Calculated properties

CsRuCuAs<sub>2</sub> [I-4m2]
functional: r²SCAN, from the Fermi surface
average plasma frequency: 3.70 eV

Rb<sub>3</sub>SbCl<sub>6</sub> [Fm-3m]
functional: r²SCAN+rVV10
E<sub>f</sub>: -1.76 eV per atom

CuZnSb [F-43m]
functional: PBEsol with the coupling to phonons
electronic heat capacity coefficient γ<sub>el</sub>: 2.78 mJ/(mol K²)

CsRbWO<sub>4</sub> [P-3m1]
functional: r2SCAN
ω<sub>max</sub>(Γ) without LO-TO splitting: 948 1/cm

Li<sub>2</sub>MgIr<sub>2</sub> [I4/mmm]
functional: r²SCAN+rVV10
volume: 14.9 Å³/atom

TiTe3 [P21/m]
functional: r²SCAN+rVV10
volume: 27.2 Å³/atom

Pb2DyTaO6 [C2]
functional: PBEsol
calculated density: 9.85 g/cm3

Bi2SeS2 [R-3m]
functional: r²SCAN+rVV10
E<sub>f</sub>: -0.41 eV per atom

Ac<sub>2</sub>TiO<sub>5</sub> [Pnma]
functional: r2SCAN
remark: without LO-TO splitting
highest phonon wavenumber at q = 0 (without LO–TO splitting): 809 1/cm

Ba<sub>2</sub>CuAsF<sub>2</sub> [P6<sub>3</sub>/mmc]
functional: r2SCAN
E<sub>g</sub>^dir (r2SCAN starting bands): 1.05 eV

DyMoB<sub>4</sub> [Pbam]
functional: r²SCAN, at 300 K with vibrations
equilibrium volume at 300 K (r2SCAN + phonons): 10.65 Å³/atom

Hg2TeO4 [C2/c]
functional: r²SCAN+rVV10
calculated density: 9.41 g/cm3
atomisation energy per atom: 2.94 eV per atom
density of states at the Fermi energy: 0.06 per eV per atom

Mg3Sb2 [P-3m1]
functional: r²SCAN+rVV10, averaged at 300 K
⟨m<sub>h</sub>*⟩: 0.29 mₑ
experimental value: hole mass = 0.57 m_e (approximate)

CsNaSe [P4/nmm]
functional: DD-r²SCANH with spin-orbit coupling
energy by which the lowest direct gap exceeds the band gap with the DD-r2SCANH functional: 0.13 eV

Na<sub>2</sub>ZnO<sub>2</sub> [P2<sub>1</sub>/c]
functional: r2SCAN
net spin moment: 0.00 μB per atom

NaCaAu<sub>4</sub> [F-43m]
functional: isotropic Eliashberg theory in PBEsol
superconducting transition temperature from isotropic Eliashberg theory: 0.0 K

InAlS<sub>2</sub> [C2/c]
functional: r2SCAN
electron effective mass for density of states calculations: 0.31 mₑ
electron effective mass in the lightest direction: 0.10 mₑ
maximum directional electron effective mass: 0.63 mₑ
energy separation to the next conduction band at the CBM: 2.75 eV
valence-band DOS effective mass: 1.97 mₑ
smallest principal effective mass of holes: 0.23 mₑ

MgGa2Br8 [P-3]
functional: r²SCAN+rVV10
ω<sub>max</sub>(Γ) without LO-TO splitting: 319 1/cm
position of the strongest Raman peak: 203 1/cm
absolute Raman efficiency of the dominant line at wavenumbers greater than 50 cm⁻¹: 299.0 10⁻⁹ per cm and steradian
Raman efficiency summed over all non-longitudinal modes above 50 cm⁻¹: 1043.7 10⁻⁹ per cm and steradian
integrated intensity of the dominant Raman line normalised to the sum over all lines above 50 cm⁻¹ (LO lines excluded): 29 %

MgPdGa [Pnma]
functional: r2SCAN
E<sub>f</sub>: -0.59 eV per atom

NaZnP [P4/nmm]
functional: PBEsol
E<sub>f</sub>: -0.41 eV per atom

NbNS [Pmmn]
functional: r²SCAN+D4
calculated electronic band gap: 0.63 eV

Ac3Si3F2 [Cmcm]
functional: r²SCAN+rVV10
E<sub>f</sub>: -1.99 eV per atom

Cs<sub>2</sub>KAsO<sub>4</sub> [Imm2]
functional: r2SCAN
high-frequency dielectric constant: 2.57
frequency of the softest optical mode at the Brillouin-zone center: 39 1/cm
highest zone-centre phonon wavenumber with the longitudinal-optical (LO) correction: 831 1/cm
mean polar phonon frequency: 106 1/cm
ionic contribution to the static dielectric constant: 4.5

LiBH<sub>4</sub> phase III
functional: r2SCAN
volume: 8.3 Å³/atom

LiSc(SO<sub>4</sub>)<sub>2</sub> [P-4]
functional: r²SCAN+rVV10
E<sub>f</sub>: -2.08 eV per atom

BiBr<sub>2</sub>Cl [Pnma]
functional: r²SCAN+rVV10
calculated density: 5.65 g/cm3
decomposition energy ΔE<sub>d</sub> (compound minus competing phases): 26 meV atom⁻¹
atomisation energy per atom: 2.63 eV per atom

PbHSeBr [C2/m]
functional: optB86b-vdW
E<sub>f</sub>: -0.44 eV per atom

antiperovskite PbNd3N [No. 221]
functional: PBEsol
full-QHA α<sub>V</sub>/3 at 300 K (PBEsol): 9.7 ppm/°C
degree of cancellation of the positive part of the thermal expansion by negative-γ phonon modes at 300 K with the PBEsol functional: 0.0 %

Sc<sub>6</sub>Rh<sub>30</sub>Ge<sub>19</sub> [Pm]
functional: r2SCAN
net spin moment: 0.00 μB per atom

ScBeB<sub>4</sub> [Cmmm]
functional: time-dependent LDA
energy loss at the strongest EEL peak by time-dependent density functional theory: 22.0 eV

AcCl<sub>3</sub> [P6<sub>3</sub>/m], compare: elements
functional: PBE
equilibrium volume V<sub>0</sub> (GGA-PBE): 29.81 Å³/atom
PBE formation energy: -2.543 eV per atom
experimental value: volume = 28.74 Å³/atom (diffraction)

SrIn<sub>3</sub> [Pm-3m]
functional: r2SCAN
calculated density: 6.40 g/cm3
decomposition energy ΔE<sub>d</sub> (compound minus competing phases): 100 meV atom⁻¹
atomisation energy per atom: 2.63 eV per atom
density of states at the Fermi energy: 0.45 per eV per atom